Computed values

We ran MACE-MPA-0 (machine-learned potential) on Sr₂RuNbO₆ (P4/mmm) (-3% biaxial strain in the (001) plane) and found that its volume is 12.9 Å³ per atom.

When AuIn (P3̄m1) is calculated with MACE-MPA-0 (machine-learned potential), the volume is 24.3 Å³ per atom.

When Mo₃InSe₃ (P6₃/m) is calculated with PBE, the volume is 23.0 Å³ per atom.

We ran PBEsol on cubic LaCoO₃ and found that its volume is 10.9 Å³ per atom. When it is measured, the volume is 11.15 Å³/atom (diffraction).